{"formula": "TaVN2", "sg": "Pmm2", "xc": "GGA-PBEsol", "lowest optical phonon at the zone centre (negative if imaginary) [cm⁻¹]": 244.4}
{"formula": "In6S2Se2Te5", "sg": "C2/m", "xc": "r²SCAN", "remark": "doubtful: it includes the strain energy of another functional's geometry", "energy of formation [eV per atom]": -0.50}
{"formula": "ZrCoNiSi2", "sg": "I-4m2", "case": "-1% uniaxial strain along [001]", "xc": "r²SCAN", "remark": "without LO-TO splitting", "top optical phonon [cm⁻¹]": 506}
{"formula": "CaTl2I4", "sg": "C2/m", "xc": "GGA-PBEsol", "lowest optical phonon at the zone centre (negative if imaginary) [cm⁻¹]": 23.25, "mean electronic relative permittivity": 5.007, "long-wavelength refractive index (mean over directions)": 2.238}
{"formula": "ScInPbBr6", "sg": "P312", "xc": "GGA-PBEsol", "volume [Å³ per atom]": 34.8}
{"formula": "NiAlAs", "sg": "F-43m", "xc": "r²SCAN", "density [g/cm³]": 6.020, "mean distance to the nearest neighbour [Å]": 2.432, "lattice constant a [Å]": 5.617, "mean distance from the As site to its 4 nearest neighbours [Å]": 2.432}
{"formula": "PdCu4Sn", "sg": "F-43m", "xc": "HSE06", "density of states within about 0.2 eV of the Fermi level [states/eV per atom]": 0.406}
{"formula": "CsI2", "sg": "C2/m", "case": "+4.5% shear strain between [010] and [100]", "xc": "HSE06", "remark": "without LO-TO splitting", "top optical phonon [cm⁻¹]": 170}
{"formula": "AlRh", "sg": "I4_1/amd", "xc": "r²SCAN", "density of states within about 0.2 eV of the Fermi level [states/eV per atom]": 0.786, "mean Fermi velocity [10⁵ m/s]": 4.190, "Drude plasma energy (mean over directions) [eV]": 5.567, "Drude plasma energy (in the basal plane) [eV]": 5.947, "Drude plasma energy (along c) [eV]": 4.716, "resistivity times mean free path, ρλ (mean over directions) [10⁻¹⁶ Ω m²]": 7.690}
{"formula": "ordered Cs0.5Na0.5YSe2", "sg": "P-6m2", "xc": "HSE06", "volume [Å³ per atom]": 29.1}
{"formula": "CsScO2", "sg": "P6_3/mmc", "xc": "LDA", "elastic constant C13 [GPa]": 44.51, "elastic constant C33 [GPa]": 220.1, "elastic constant C44 [GPa]": 34.05, "Poisson's ratio (Hill average)": 0.278, "longitudinal speed of sound in a polycrystal [km/s]": 5.834, "transverse speed of sound in a polycrystal [km/s]": 3.236}
{"formula": "CaZnLaAg", "sg": "P4mm", "xc": "HSE06", "volume [Å³ per atom]": 27.0}
{"formula": "ordered Cd0.8Mg0.2S0.8Se0.2", "sg": "R3m", "case": "+0.8% biaxial strain in the (11-20) plane", "xc": "PET-OMAD-S (machine-learned potential)", "energy relative to the unstrained cell [meV/atom]": 0.865, "mean in-plane stress, positive in tension [GPa]": 0.680}
{"formula": "Zn7SeS5Te", "sg": "Cm", "xc": "Stillinger-Weber (force field)", "volume [Å³ per atom]": 21.7}
{"formula": "ordered Cs0.25K0.75H", "sg": "I4/mmm", "case": "+2.4% biaxial strain in the (001) plane, other dimensions held", "xc": "HISS", "computed smallest direct gap [eV]": 4.001}
{"formula": "GeZr2S3Se3", "sg": "P3m1", "case": "+0.75% biaxial strain in the (10-10) plane", "xc": "LDA", "volume [Å³ per atom]": 21.6}
{"formula": "NaCdP", "sg": "P-6m2", "xc": "HSE03", "computed band gap [eV]": 0.44}
{"formula": "LuO2", "sg": "P-1", "xc": "GGA-PBEsol", "volume [Å³ per atom]": 12.4}
{"formula": "β-GaS", "sg": "P63/mmc", "case": "+3% uniaxial strain along [11-20]", "xc": "rVV10", "remark": "without LO-TO splitting", "top optical phonon [cm⁻¹]": 336, "measured": "unstrained GaS (hexagonal layered, P63/mmc): highest zone-centre phonon 360 cm⁻¹ (300 K, Raman spectroscopy)"}
{"formula": "RbN3", "sg": "R-3m", "xc": "PET-OMAD-S (machine-learned potential)", "bulk modulus [GPa]": 16, "measured": "RbN3 (I4/mcm): bulk modulus 24 GPa"}
{"formula": "AgAuAl2O4", "sg": "P-6m2", "case": "+1% uniaxial strain along [0001]", "xc": "HSE06", "computed band gap [eV]": 1.48}
{"formula": "ordered Cd0.8Zn0.2S", "sg": "R3m", "xc": "optB88-vdW", "hole mass (harmonic mean over directions) [m_e]": 0.322}
{"formula": "BaAgSi2P3", "sg": "P2_1/m", "case": "on the lattice of BaCuSi2P3", "xc": "HSEsol", "computed smallest direct gap [eV]": 2.199}
{"formula": "Zr2PtSi2", "sg": "Immm", "xc": "AM05", "volume [Å³ per atom]": 16.6}